CaMgGeO4 (space group Pnma) by r²SCAN+rVV10 => static relative permittivity 7
1T-Nb2CS2 by r²SCAN+rVV10 => width of the photon-energy range with indefinite permittivity 0.83 eV, C*ab 7, CIE L* 65, a* (redness/greenness) -3, CIELAB b* -6, lowest plasma energy ħω_p over all polarisations 1.13 eV
MgRh4Al3 (space group P4/mmm) by r²SCAN => bulk resistivity at room temperature 3 μΩ-cm
strontium palladium phosphide (SrPdP) (space group P63/mmc) by PBEsol => e-ph-limited resistivity at 300 K, minimised over current direction 19.29 μΩ-cm, resistivity anisotropy ρ_max/ρ_min 23.42, Ziman resistivity ρe-ph at T = 77 K 4.86 μΩ-cm, relative temperature coefficient of the electron-phonon resistivity, d(ln ρ)/dT, at 300 K 0.36 % per K, Drude scattering time τ at 300 K 7.5 fs, plasma frequency (PBEsol) 4.80 eV
bismuth sulfoiodide (BiSI) (space group Pmmn) by HSE06 => theoretical smallest valence-to-conduction band separation at the same k-point 1.99 eV; vs observed: BiSI (Pnma): smallest direct gap 1.63 eV (room-temperature photoluminescence peak)
Ca(SCN)2 (space group P21/c) by r²SCAN+rVV10 (remark: without LO-TO splitting) => highest Γ-point phonon frequency 2126 1/cm
MgBeSbN3 (space group P21) by r²SCAN+rVV10 => net magnetization 0.0 μB per atom
Tm-Ag-Sn compound TmAgSn (space group P-62m) by r²SCAN => volumetric mass density 9.60 g cm⁻³, energy relative to competing phases 20 meV atom⁻¹, Fermi-level density of states 0.13 per eV per atom
calcium gold hydride (CaAuH) (space group P63/mmc) by r²SCAN => theoretical VBM–CBM gap 1.2 eV
cubic perovskite cesium magnesium chloride by r²SCAN => theoretical VBM–CBM gap 5.0 eV; vs observed: CsMgCl3 (P63/mmc): band gap 8.5 eV
t-zirconium dioxide by vdW-DF3-opt2 => net magnetization 0.0 μB per atom
cesium zinc tin antimonide (CsZn4SnSb2) (space group P4/mmm) by r²SCAN => volumetric mass density 5.78 g cm⁻³, energy relative to competing phases 40 meV atom⁻¹, cohesive energy 2.05 eV/atom, Fermi-level density of states 0.13 per eV per atom
Y-Ru-Ga compound YRuGa (space group Pnma) by r²SCAN => E_f -0.6 eV/atom
Na3Cu4Se4 (space group P2/m) by r²SCAN+rVV10 => lowest plasma energy ħω_p over all polarisations 0.40 eV, integrated solar absorptance A_sol of an optically flat surface 72 %, negative of the ratio of the real to the imaginary part of the permittivity at 633 nm 0.00, optical reflectivity at a wavelength of 633 nm 21 %
sodium thallium oxide (NaTlO) (space group R3m) by r²SCAN => electronic contribution to the dielectric constant 5.91
SrSiH6 (space group R-3) by r²SCAN+rVV10 => theoretical VBM–CBM gap 2.6 eV